{"formula": "InCuBr3", "sg": "No. 14", "xc": "HSE06", "calculated band gap Eg [eV]": 0.0}
{"formula": "cubic K2ReBr6", "case": "-1.2% biaxial strain in the (001) plane", "xc": "PBEsol", "remark": "not the ground state", "largest single-site spin moment (m_max) [μ_B]": 2.292}
{"formula": "InCuGa2O4", "sg": "No. 187", "xc": "SevenNet-l3i5+D3(BJ) (machine-learned potential)", "V/N [Å³/atom]": 12}
{"formula": "w-BAs", "case": "+2% biaxial strain in the (0001) plane", "xc": "WC", "V/N [Å³/atom]": 14, "expt.": "unstrained BAs (F-43m): volume = 13.63 Å³/atom (diffraction)"}
{"formula": "LaScNb2O8", "sg": "No. 82", "case": "+3% uniaxial strain along [001]", "xc": "PBEsol", "remark": "doubtful", "me* [m₀]": 3.20}
{"formula": "Zr2Sn3O10", "sg": "No. 65", "xc": "PBE", "enthalpy of formation [eV per atom]": -2.3}
{"formula": "NbSe2", "sg": "No. 194", "case": "at 1 GPa", "xc": "GFN1-xTB (tight binding)", "electronic DOS in a window of about ±0.2 eV centered on the Fermi energy [states/eV per atom]": 1.419}
{"formula": "Al2PSb", "sg": "No. 156", "case": "-1% uniaxial strain along [11-20]", "xc": "PBEsol", "calculated band gap Eg [eV]": 0.2}
{"formula": "KBa4P3O", "sg": "I4/mcm", "xc": "PBE", "B0 [GPa]": 30}
{"formula": "cubic perovskite SrRuO3", "case": "at 7.5 GPa", "xc": "r2SCAN", "magnetic moment [μ_B/atom]": 0.4, "expt.": "SrRuO3 (orthorhombic distorted perovskite (GdFeO3 type), Pnma) at ambient pressure: saturation moment per atom = 0.28 μB (high-field magnetization)"}
{"formula": "PdGe", "sg": "P213", "case": "on the lattice of CoGe", "xc": "PBEsol", "calculated band gap Eg [eV]": 0.0}
{"formula": "MoReTe4", "case": "2D slab", "xc": "PBE", "electronic DOS in a window of about ±0.2 eV centered on the Fermi energy [states/eV per atom]": 0.365}